Computed values

We ran rev-vdW-DF2 on GeBi2Sb2Te7 [P-3m1] and found that its lattice constant a is 4.346 Å, its lattice constant c is 23.82 Å, its density is 6.936 g/cm³ and its mean distance to the nearest neighbour is 3.061 Å.
We ran rSCAN on a 2D sheet of InCl$_3$ (constrained to the InBr$_3$ lattice) and found that its mean electron mass is 0.80 electron masses.
When rock-salt ScN is calculated with DFT (LDA), the Poisson's ratio (Hill average) is 0.193, the longitudinal speed of sound in a polycrystal is 10.15 km/s, the transverse speed of sound in a polycrystal is 6.258 km/s and the elastic Debye temperature is 928.3 K. Experimentally, ScN (Fm-3m) has a Debye temperature of 721 K.
We ran MACE-MPA-0 (machine-learned potential) on La$_2$ScAl$_3$O$_9$ [Cmmm] (remark: without LO-TO splitting) and found that its top optical phonon is 775 cm⁻¹.
When Sr$_2$ZrPbO$_6$ [Amm2] is calculated with DFT-PBEsol, the mean electron mass is 0.27 electron masses.
When YGaSc$_2$Al$_2$N$_6$ [C2] (at 6 GPa) is calculated with DFT-PBE, the longest distance from Y to its first shell of neighbours is 2.334 Å and the change in volume is -3.303 %.
We ran DFT-PBE on TiVP [Pnma] and found that its largest spin moment on one atom is 0.000 μB.
We ran DFT-PBE on Pb$_3$Zr$_2$TiO$_9$ [Amm2] (under biaxial strain of -1.5% in the (001) plane) and found that its energy relative to the unstrained cell is 5.513 meV/atom and its mean in-plane stress, positive in tension is -4.034 GPa.
We ran LDA+U on LaS2 [P4/nmm] and found that its density of states within about 0.2 eV of the Fermi level is 0.170 states/eV per atom.
When Pb2HgSn2Te5 [P4mm] (at 4 GPa) is calculated with DFT-r2SCAN, the volume is 29 Å³ per atom.
We ran DFT-PBE on FeRh$_4$Ge$_3$ [Pbam] and found that its volume is 14 Å³ per atom.
When HfZr$_3$Se$_8$ [R$\bar{3}$m] is calculated with DFT (LDA), the density of states within about 0.4 eV of the Fermi level is 0.410 states/eV per atom.
When α-Ga2O3 [R-3c] (+2.4% biaxial strain in the (0001) plane, other dimensions held) is calculated with DFT-r2SCAN (remark: without LO-TO splitting), the top optical phonon is 649 cm⁻¹. When Ga2O3 (corundum, R-3c) is measured, the highest zone-centre phonon is 686.7 cm⁻¹ (film, Raman scattering).
We ran DFT-PBE on a sheet of PtS2 and found that its mean electron mass is 0.40 electron masses.
We ran rev-vdW-DF2 on FeCoSeTe [Pmm2] and found that its longest distance from Te to its first shell of neighbours is 2.472 Å.
When SiGe [C2/c] is calculated with DFT-PBEsol, the volume is 21 Å³ per atom.
When Na$_2$CoFeF$_6$ [C2/m] is calculated with DFT-PBE, the energy of formation is -2.2 eV per atom.
When a 2D sheet of Hf$_2$Se$_3$S (+1.6% uniaxial strain along the shortest lattice vector) is calculated with revTPSS, the mean electron mass is 0.33 electron masses.
We ran PBE+D3(BJ) on Bi$_2$Sb$_2$S$_3$Se$_3$ [R3m] and found that its lattice constant a is 4.015 Å, its lattice constant c is 55.60 Å, its density is 6.383 g/cm³, its mean distance to the nearest neighbour is 2.786 Å, its shortest distance from S to its first shell of neighbours is 2.686 Å and its longest distance from S to its first shell of neighbours is 2.734 Å.
We ran SevenNet-l3i5 (machine-learned potential) on SrAl2PbO6 [P4/mmm] and found that its energy of formation is -2.2 eV per atom.
When a sheet of VPtS2Se2 (on the lattice of VSnS2Se2) is calculated with DFT-PBE, the work function is 5.7 eV.
We ran PET-OMAD-S (machine-learned potential) on perovskite BaSnO$_3$ (under biaxial strain of -2.4% in the (110) plane) and found that its energy relative to the unstrained cell is 16.49 meV/atom and its mean in-plane stress, positive in tension is -8.165 GPa.
We ran DFT-PBEsol on Sc2O3 [R-3c] (-2% uniaxial strain along [0001]) and found that its lowest optical phonon at the zone centre (negative if imaginary) is 212.0 cm⁻¹, its mean electronic relative permittivity is 4.845, its long-wavelength refractive index (mean over directions) is 2.201 and its birefringence (extraordinary less ordinary index) is -0.099. Experimentally, unstrained Sc2O3 (Ia-3) has an electronic permittivity of 4 (square of refractive index) and a refractive index of 1.9943 (single crystal, at 589.3 nm, small-prism refractometry).
When HfZrNb2O8 [Pmm2] is calculated with PBE+D3(BJ), the calculated band gap is 0.0 eV.